Simulation summary

formula & space group & system & theory & atomic volume [Å^3/atom] & lab value \\
\hline
ScIn2GaN4 & Cm, No. 8 & -0.5% (001) biaxial strain & DFT-PBEsol & 14.0 & - \\
CaCd2Sb2 & P-3m1, No. 164 & - & DFT (r2SCAN) & 29.0 & volume = 28.44 Å³/atom (diffraction) \\
CsPbI3 & P4/mbm & -3% biaxial strain in the (001) plane & PET-MAD-S 1.6 (machine-learned potential) & 47.0 & unstrained CsPbI3 (Pnma): volume = 47.46 Å³/atom (295 K, diffraction) \\
Mg4Sb2O9 & P-3c1 & - & DFT-PBE & 11.2 & - \\
Ge2Ga2Te5 & P-3m1, No. 164 & - & rev-vdW-DF2 & 27.1 & - \\
ordered Si0.25Ge1.75Mo & Pm, No. 6 & +3% (001) biaxial strain & PET-OMAD-S (machine-learned potential) & 15.9 & - \\
L11 NiCu & R-3m, No. 166 & - & MACE-MPA-0 (machine-learned potential) & 11.4 & - \\
NaLiTa2O6 & P4/mmm, No. 123 & - & DFT (r2SCAN) & 12.3 & - \\
ordered Cd0.2Hg0.8S & I-4m2, No. 119 & - & r2SCAN+rVV10 & 25.7 & - \\
Cd2AsCl & P3m1, No. 156 & - & LAK & 31.1 & - \\
Si2CN4 & Aea2, No. 41 & +1.2% (001) biaxial strain & PW91 & 13.8 & - \\
RuCoNiSi6 & P3m1, No. 156 & under 4.5 GPa & DFT-PBE & 13.4 & - \\
double perovskite Sr2MgWO6 & I4/m, No. 87 & +0.8% uniaxial deformation along [001] & PET-OMat-S (machine-learned potential) & 12.9 & - \\
Nb2WCN2 & Imm2, No. 44 & - & SevenNet-l3i5 (machine-learned potential) & 11.1 & - \\
B4NAsSb2 & R3m, No. 160 & - & DFT (LDA) & 13.8 & - \\
scotlandite (PbSO3) & - & -2% uniaxial deformation along [001] & DFT-PBEsol & 14.3 & unstrained PbSO3 (P21/m): volume = 14.77 Å³/atom (diffraction) \\